1. ordered In₀.₅Ga₀.₅N (Pna2₁, orthorhombic): PBE+rVV10L calculated energy gap 0.47 eV; vs measured: In0.5Ga0.5N (alloy, wurtzite, P63mc): band gap 1.75 eV (film, 295 K, optical absorption)
2. silicon(IV) oxide (I4₁/amd, tetragonal): HSE06@PBE calculated energy gap 7.84 eV; vs measured: SiO2 (phase not stated): band gap 9.0 eV (indirect)
3. TaMoGeSi₃ (Amm2, orthorhombic): GGA-PBEsol atomic volume 14.2 Å³ per atom
4. ordered Hf₀.₂₅Zr₀.₇₅O₂ (Pmm2, orthorhombic): GGA-PBE unit cell dimension a 3.617 Å, b-axis length 7.233 Å, unit-cell parameter c 5.278 Å, mass density 6.976 g/cc, average nearest-neighbor distance ⟨d_NN⟩ 2.075 Å, shortest O nearest-neighbour distance 2.070 Å
5. lead nickel tungstate (Fm3̄m, cubic): r²SCAN maximum atom-resolved spin moment 1.700 μ_B
6. TiNbCo4Al2 (P-4m2), +0.5% biaxial strain in the (001) plane: PET-OMat-S (machine-learned potential) E_strained − E_unstrained 0.591 meV per atom, average in-plane stress (tensile positive) 1.465 GPa
7. Al2SeS (P-6m2): PBE+D3(BJ) bulk modulus B 33 GPa
8. KCdCO₃F (P6̄m2, hexagonal): SevenNet-0+D3(BJ) (machine-learned potential) atomic volume 14.2 Å³ per atom; vs measured: volume 14.44 Å³/atom (293 K, diffraction)
9. MnAs (P63/mmc): LDA density of electronic states g(E) within roughly 0.2 eV on either side of the Fermi level 0.783 states/eV per atom, avg. Fermi velocity v_F 3.181 10⁵ m/s, spin polarization near the Fermi level -19.16 %, maximum atom-resolved spin moment 2.375 μ_B; vs measured: ordered moment 3.3 μB (for Mn, at 4 K, by neutron diffraction)
10. SrAuAs (P6₃/mmc, hexagonal), ε_biax = -1.5% in the (101̄0) plane: vdW-DF-C09 calculated energy gap 0.00 eV
11. ordered W₀.₅Mo₀.₅Te₂ (Pmma, orthorhombic), -1% uniaxial strain parallel to [001]: PBE0@PBE calculated energy gap 1.83 eV
12. Na3Cl2I (P-6m2): LDA (remark: without LO-TO splitting) ω_max(Γ) 239 cm^-1
13. MgSn2ZnO4 (P4/nmm), at 3 GPa: LDA (remark: doubtful) m_e* 0.61 m0
14. Nb₃Cr₃C₄ (P4mm, tetragonal), P = 2.5 GPa: SCAN density of electronic states g(E) within roughly 0.2 eV on either side of the Fermi level 0.482 states/eV per atom, spin polarization near the Fermi level 28.70 %, maximum atom-resolved spin moment 3.152 μ_B
15. Au₃Pb (Pmmn, orthorhombic): GGA-PBEsol atomic volume 20.5 Å³ per atom
16. sodium metatantalate (R3c, rhombohedral): GGA-PBEsol c44 45.36 GPa, max. Γ phonon freq. (computed cell) 938.4 cm^-1, polycrystalline Poisson's ratio ν (Hill average) 0.287, aggregate compressional wave velocity V_P 5.671 km/s, isotropic aggregate V_S 3.097 km/s, Debye temperature from elastic constants 450.9 K
17. LaBO3 (Pnma): SevenNet-0 (machine-learned potential) atomic volume 12.7 Å³ per atom; vs measured: volume 12.39 Å³/atom (296 K, diffraction)
18. Hf₂ZrSe₃Te₃ (Cm, monoclinic): PBE+D3(BJ) unit cell dimension a 19.78 Å, b-axis length 3.797 Å, unit-cell parameter c 6.406 Å, mass density 7.372 g/cc, average nearest-neighbor distance ⟨d_NN⟩ 2.731 Å, conventional unit-cell parameter β 90.99 degrees
19. hexagonal diamond elemental tin (P6₃/mmc, hexagonal): GGA-PBEsol c44 18.80 GPa
20. ordered W₀.₇₅Mo₀.₂₅SSe (Pm, monoclinic): GGA-PBE calculated E_g (direct) 1.195 eV
21. HfCo₆Ge₆ (P6/mmm, hexagonal), ε_biax = +2.4% in the (0001) plane: GGA-PBEsol density of electronic states g(E) within roughly 0.4 eV on either side of the Fermi level 0.730 states/eV per atom, average in-plane stress (tensile positive) 7.625 GPa
22. AgCuAuSn (F4̄3m, cubic): r²SCAN avg. Fermi velocity v_F 11.36 10⁵ m/s
23. ScGaO₃ (R3c, rhombohedral), ε_biax = +2% in the (0001) plane: GGA-PBE unit cell dimension a 5.334 Å, unit-cell parameter c 13.73 Å, mass density 4.789 g/cc, average nearest-neighbor distance ⟨d_NN⟩ 1.999 Å, shortest Sc nearest-neighbour distance 2.110 Å, longest Sc bond length in the first coordination shell 2.196 Å
24. Pb2HfTiO6 (Pmm2): GLLB-SC calculated E_g (direct) 3.996 eV
25. Ni₅Ge₂Al₃ (P4/mmm, tetragonal): GGA-PBE atomic volume 12.5 Å³ per atom
26. Nb2CN (R-3m): r²SCAN unit cell dimension a 3.150 Å, unit-cell parameter c 15.46 Å, mass density 7.942 g/cc, average nearest-neighbor distance ⟨d_NN⟩ 2.201 Å
27. Ca₂SbTaO₆ (I4/m, tetragonal): MACE-MPA-0 (machine-learned potential) E_form -2.59 eV per atom
28. VSnS₂Se₂, 2D slab, uniaxial ΔL/L_0 = +0.75% along the in-plane direction orthogonal to a shortest lattice vector: AM05 work function φ 5.53 eV
29. YGa2 (P6/mmm): PW91 density of electronic states g(E) within roughly 0.2 eV on either side of the Fermi level 0.418 states/eV per atom, avg. Fermi velocity v_F 6.370 10⁵ m/s
30. Ga3Al3NAs5 (Pmm2): optB88-vdW calculated E_g (direct) 0.534 eV
31. bronze-phase titanium(IV) oxide: Buckingham (force field) energy difference ΔE with respect to the Pnma phase -189.5 meV per atom
32. NiPO₃, 2D slab, with the lattice vectors of TiPO₃: WC ionization potential 7.24 eV